Computed values

Crystal; Symmetry; Case; Method; Average volume per atom [Å^3/atom]; experiment
rock-salt ScS; -; +4.5% biaxial strain in the (111) plane; PET-OMat-S (machine-learned potential); 18.5; unstrained ScS (Fm-3m): volume = 17.23 Å³/atom (diffraction)
In4GaP5; Imm2, orthorhombic; -1.2% uniaxial strain along [001]; MACE-MPA-0 (machine-learned potential); 25.4; -
Cs2Pb2Cl3Br3; P-4m2, tetragonal; +3% biaxial strain in the (001) plane; PBE; 42.6; -
GeSb2Te4; I-4m2; -; PET-OMat-S (machine-learned potential); 32.4; -
Pb3HfZr2Se9; P3m1, trigonal; at 2 GPa; r²SCAN; 28.8; -
AsSbSTe2; R3m, rhombohedral; -; LDA; 25.7; -
Ca2TaSnO6; P4/mmm, tetragonal; -; MACE-MPA-0 (machine-learned potential); 13.5; -
cubic perovskite LaAlO3; -; -; AM05; 10.7; volume = 11.08 Å³/atom (diffraction)
beta-InSe; P63/mmc; -; r²SCAN+rVV10+SOC; 29.6; -
wurtzite CdSe; P63mc, hexagonal; -2.4% biaxial strain in the (0001) plane; PBE; 29.0; unstrained CdSe (P63mc): volume = 28.05 Å³/atom (diffraction)
rutile NiF2; -; -; MACE-MPA-0 (machine-learned potential); 11.3; volume = 11.11 Å³/atom (diffraction)
Zr2TaNbSi4; P2/m, monoclinic; -; r²SCAN; 18.2; -
RhCuAl4; P4/mmm; at 2.5 GPa; PBEsol; 16.1; -
WZrTi2Si8; Amm2, orthorhombic; -; PBEsol; 14.5; -
LaFeO3; P3m1; -; PET-OMat-S (machine-learned potential); 14.2; LaFeO3 (Pnma): volume = 12.11 Å³/atom (diffraction)
TiGeO4; F-43m, cubic; -; MACE-MPA-0 (machine-learned potential); 23.1; -
α-Si3N4; P31c, trigonal; -; PBEsol; 10.5; volume = 10.49 Å³/atom (diffraction)
SnGe3Se4; C2/m, monoclinic; -1% biaxial strain in the (001) plane; WC; 23.1; -
FeSi-type CoGe; -; -; LDA; 11.6; -
GeOHCl; Pmm2; -; MS2; 15.1; -
WMo3O12; Pm, monoclinic; -; LDA+U; 11.9; -
Rb3Cl2Br; P-6m2, hexagonal; -1.2% uniaxial strain along [0001]; PBE; 39.1; -
ZnHF; F-43m; -; PBE; 10.2; -
SnGe2Si5; P3m1; at 6 GPa; GFN1-xTB (tight binding); 22.0; -
In2PAs; P-4m2, tetragonal; -; PBE; 28.0; -
CdZnSe2; R3m, rhombohedral; +3% biaxial strain in the (0001) plane; PBEsol+D3; 25.9; -
rutile TaO2; -; -; RPBE; 12.2; TaO2 (I41/a): volume = 11.31 Å³/atom (diffraction)
rhombohedral perovskite LaCrO3; -; +1.5% uniaxial strain along [0001]; PBEsol; 11.4; unstrained LaCrO3 (R-3c): volume = 11.79 Å³/atom (diffraction)
ZnGa2; P4/mmm, tetragonal; -; PET-MAD-S 1.6 (machine-learned potential); 17.1; -
B1 TiC; -; -; PBE; 10.2; volume = 10.13 Å³/atom (diffraction)
Ce2TaPO8; Cm, monoclinic; -; PBE; 12.5; -
Pd3Ag3Sn2; Pmm2, orthorhombic; +1% biaxial strain in the (001) plane; MACE-MPA-0 (machine-learned potential); 17.9; -